First-principles data

Crystal  Space group  Case  Method  Remark  Result  experiment
tetragonal intermetallic MnFeAl<sub>2</sub>  P4/mmm, tetragonal  (100) in-plane biaxial strain of +1%  LDA  -  magnetization M 0.6 Bohr magnetons per atom  unstrained MnFeAl2 (alloy, Pm-3m): saturation moment per atom = 0.44 μB (2 K, SQUID)
rhombohedral B<sub>5</sub>P<sub>3</sub>Sb<sub>2</sub>  R3m, rhombohedral  (0001) in-plane biaxial strain of +3%  SevenNet-0+D3(BJ) (machine-learned potential)  without LO-TO splitting  ω<sub>max</sub>(Γ) 711 cm⁻¹  -
monoclinic KSnHI<sub>2</sub>  P2<sub>1</sub>/m, monoclinic  with the lattice vectors of KSnFI<sub>2</sub>  HSE06  -  calculated direct band gap 3.083 eV  -
CaMgC2N4  P2/m  -  HSE06  -  calculated band-gap energy 5.0 eV  -
tetragonal intermetallic FeIn  P4/mmm, tetragonal  -  r2SCAN  doubtful: it relaxed to a cell whose proportions differ from the given one's by over 8%  calculated band-gap energy 0.0 eV  -
rhombohedral LaAlPAs  R3m, rhombohedral  -  r²SCAN+D3(BJ)-ATM  -  effective mass of electrons 0.94 mₑ  -
rhombohedral intermetallic CaZrBi<sub>2</sub>  R-3m, rhombohedral  -  PET-OMat-S (machine-learned potential)  without LO-TO splitting  ω<sub>max</sub>(Γ) 172 cm⁻¹  -
hexagonal LuVN<sub>2</sub> (lutetium vanadium nitride)  P6<sub>3</sub>/mmc, hexagonal  -  r2SCAN  -  density ρ 9.965 g/cm³; average nearest-neighbor distance 2.168 Å; a-axis lattice constant 3.050 Å; unit-cell parameter c 10.50 Å; average distance from the V site to its 6 nearest neighbors 2.137 Å  -
rhombohedral ordered Ge<sub>0.375</sub>Si<sub>0.625</sub>  R3m, rhombohedral  +1.6% [0001] uniaxial strain, lateral dimensions fixed  PBEsol  -  strain energy 2.912 meV atom⁻¹; axial stress under uniaxial loading (tensile positive) 2.751 GPa  -
chalcopyrite ZnSiAs2  I-42d  at 1 GPa  r²SCAN+rVV10  -  calculated band-gap energy 1.4 eV  ZnSiAs2 (chalcopyrite, I-42d) at ambient pressure: band gap = 1.74 eV (300 K)
trigonal ordered Ba<sub>0.5</sub>Sr<sub>0.5</sub>AgP  P-3m1, trigonal  (0001)-plane biaxial strain: -3.6%, cell clamped out of plane  r2SCAN  -  strain energy 38.47 meV atom⁻¹; mean in-plane normal stress in the tension-positive convention -7.558 GPa  -
rhombohedral ordered In<sub>0.2</sub>Ga<sub>0.8</sub>P<sub>0.4</sub>Sb<sub>0.6</sub>  R3m, rhombohedral  at 1 gigapascals  LDA  -  density of states N(E) averaged over approximately E<sub>F</sub> ± 0.2 eV 0.034 states/eV per atom  -
monoclinic HfTa<sub>2</sub>Pt<sub>2</sub>S<sub>10</sub> (hafnium tantalum platinum sulfide)  C2/m, monoclinic  (100) in-plane biaxial strain of -1.5%  TM  -  density of states N(E) averaged over approximately E<sub>F</sub> ± 0.4 eV 0.278 states/eV per atom  -
tetragonal ordered Cd<sub>0.25</sub>Hg<sub>0.75</sub>Te  P-4m2, tetragonal  -  N12-SX  -  calculated band-gap energy 0.2 eV  -
monoclinic NiC<sub>2</sub>N<sub>2</sub>Se<sub>2</sub>  C2/m, monoclinic  -  r²SCANh  -  maximum site-projected spin moment 1.535 μB  -
orthorhombic ZnSiAsP  I2<sub>1</sub>2<sub>1</sub>2<sub>1</sub>, orthorhombic  -  MACE-MPA-0 (machine-learned potential)  -  formation energy from the elements -0.3 eV per atom  -
monoclinic BaAg<sub>2</sub>SiSe<sub>2</sub>Te<sub>2</sub>  C2, monoclinic  -  HSE12s  doubtful  transverse acoustic velocity v<sub>T</sub> in polycrystalline form 1.511 km/s; Debye temperature Θ<sub>D</sub> from the average sound velocity 163.4 K  -
GaAl4N2P3  I-4m2  -  AM05  -  volume 16 Å^3/atom  -
hexagonal intermetallic CaCu<sub>2</sub>Ga<sub>3</sub>  P6/mmm, hexagonal  -  PET-OMAD-S (machine-learned potential)  -  formation energy from the elements -0.3 eV per atom  -
tetragonal intermetallic PtNiCoAl<sub>3</sub>  P4mm, tetragonal  -  PBEsol  -  density of states N(E) averaged over approximately E<sub>F</sub> ± 0.2 eV 0.493 states/eV per atom; isotropic shear modulus μ (Hill approximation) 75.24 GPa; aggregate Young's modulus Y (VRH) 199.5 GPa; elastic stiffness constant C<sub>11</sub> 262.9 GPa; elastic stiffness constant C<sub>12</sub> 138.0 GPa; elastic stiffness constant C<sub>13</sub> 171.6 GPa  -
TiNi2B2  I4/mmm  -  SevenNet-l3i5 (machine-learned potential)  -  bulk elastic modulus 207 GPa  -
tetragonal intermetallic Au<sub>5</sub>AgAl  P4/mmm, tetragonal  -  PBEsol  -  volume 17 Å^3/atom  -
kawazulite (Bi<sub>2</sub>Te<sub>2</sub>Se)  -  +3% axial strain in the [1-100] direction  rVV10  -  minimum optical phonon frequency ω<sub>min</sub> at the Γ point (imaginary modes negative) 35.84 cm⁻¹  -
tetragonal K<sub>4</sub>TlF<sub>5</sub> (potassium thallium fluoride)  I4, tetragonal  -  PBEsol  -  isotropic shear modulus μ (Hill approximation) 16.87 GPa; aggregate Young's modulus Y (VRH) 43.46 GPa; elastic stiffness constant C<sub>11</sub> 63.73 GPa; elastic stiffness constant C<sub>12</sub> 21.95 GPa; elastic stiffness constant C<sub>13</sub> 17.12 GPa  -
Ca2Ga2O5  Fmmm  -  r2SCAN  -  effective mass of electrons 0.34 mₑ  -
Hf2MoCu  Fm-3m  -  SCAN  -  volume 17 Å^3/atom  -
tetragonal ordered In<sub>0.4</sub>Al<sub>0.6</sub>As  I-4m2, tetragonal  at 2 gigapascals  rMS-RPBEl  -  volume 25 Å^3/atom  -
GeSi10C  P3m1  +0.75% biaxial strain in the (11-20) plane  PBEsol  -  calculated band-gap energy 0.0 eV  -
monoclinic InBr<sub>2</sub>I  C2/m, monoclinic  -  r²SCAN+rVV10  -  density ρ 4.778 g/cm³; average nearest-neighbor distance 2.861 Å; a-axis lattice constant 10.23 Å; lattice parameter b 4.801 Å; unit-cell parameter c 5.727 Å; interaxial angle β in the conventional cell 97.41 deg  -
cubic ordered Mg<sub>1.75</sub>Zn<sub>0.25</sub>Ge  P-43m, cubic  -  LDA  -  formation energy from the elements -0.3 eV per atom  -
CdZnS2  I-42d  -  r2SCAN  -  average ε<sub>∞</sub> 5.497; long-wavelength index of refraction (isotropic average) 2.345  -
orthorhombic intermetallic MgPt<sub>2</sub>In  Pmm2, orthorhombic  -  r2SCAN  -  a-axis lattice constant 2.966 Å; lattice parameter b 4.713 Å; unit-cell parameter c 4.774 Å; density ρ 13.17 g/cm³; average nearest-neighbor distance 2.784 Å  -